Computed values

r2SCAN gives a (1 2 0)-oriented surface of ScGaN2 (scandium gallium nitride) (No. 33) a surface energy of 1.6 J/m².
r2SCAN gives Zr3Si (zirconium silicide) (No. 86) a density of 6.06 g/cm³, an energy above competing phases of 24 meV/atom, a cohesive energy of 6.03 eV/atom and a states at Fermi level of 1.02 per eV per atom.
r2SCAN gives the La-Co-Sn compound La9Co2Sn3 (No. 164) a formation energy of -0.5 eV per atom.
r2SCAN gives the Ti-Mn-Fe compound TiMnFe4 (No. 216) a bulk modulus of 155 GPa.
r2SCAN gives a (1 0 3)-oriented surface of Ho-Ni-Al compound Ho2NiAl8 (No. 123) (spin-unpolarized) a work function of 4.0 eV.
r2SCAN predicts that CaCu3Mn3RuO12 (No. 148) has a shear modulus of 116 GPa and a Young's modulus of 292 GPa.
r2SCAN predicts that CsErCdTe3 (cesium erbium cadmium telluride) (No. 63) has an energy of the cheapest swap of two unlike atoms of 1.43 eV.
r2SCAN predicts that a (1 0 1)-oriented surface of LaZnSbO (No. 129) has a surface energy of 0.7 J/m².
r2SCAN predicts that Ir3Si5 (iridium silicide) (No. 14) has a bulk modulus of 203 GPa.
r²SCAN+rVV10 gives a (0001)-oriented surface of NbBS (No. 166) a surface energy of 0.2 J/m².
G0W0@HSE06 predicts that rock-salt GeSe (Fm-3m) (start: HSE06) has a least direct gap by G0W0 from HSE06 of 0.16 eV and an excess of the least direct gap over the band gap by G0W0 from HSE06 of 0.00 eV. In experiments on GeSe (orthorhombic layered, Pnma), the smallest direct gap is 1.21 eV (300 K, photoreflectance).
HSEsol predicts that K8NaAg7Bi8Cl40 (No. 5) has a computed least direct gap of 3.61 eV, a computed band gap with spin-orbit coupling of 2.80 eV, a density of 3.50 g/cm³ and an energy above competing phases of 19 meV/atom.
r2SCAN predicts that ErCoC2 (erbium cobalt carbide) (No. 38) (remark: 4f moments left out) has a magnetic moment of 0.0 μB per atom.
r²SCAN+rVV10 predicts that UH2Br2 (No. 12) has a computed least direct gap of 0.67 eV.
r2SCAN predicts that a (2 0 -1)-oriented surface of Ge3As2P (No. 12) has a surface energy of 0.0 J/m².
r2SCAN predicts that interstitial Si in beta-Si3N4 (P63/m) has a binding energy of one added Si atom of -7.08 eV and a change of the cell's net moment with one Si atom added of 0.00 μB.
r2SCAN gives a (1 0 0)-oriented surface of Li2SrTa2O7 (lithium strontium tantalum oxide) (No. 139) a surface energy of 1.1 J/m².
r²SCAN+rVV10 gives a (2 1 0)-oriented surface of monoclinic ZnAs2 a surface energy of 0.6 J/m².
HSE06 predicts that In24MoAs7Te24 (Cm) has a computed least direct gap of 0.60 eV.
r2SCAN predicts that a (4 0 -1)-oriented surface of Ti-V-W compound TiV4W (No. 12) has a work function of 3.7 eV.
r2SCAN gives the Ta-Nb-W compound Ta8Nb3W2 (No. 2) an adsorption energy of O by r2SCAN of -2.791 eV.
BEEF-vdW predicts that TiPtSi (titanium platinum silicide) (No. 62) has a magnetic moment of 0.0 μB per atom.
RPBE predicts that a (0 1 0)-oriented surface of Sr-Pd-Zn compound Sr2Pd5Zn4 (No. 69) has an adsorption energy of H by RPBE of -0.40 eV.
r2SCAN predicts that a (0 0 1)-oriented surface of Ac3P2S (No. 71) has a work function of 1.9 eV.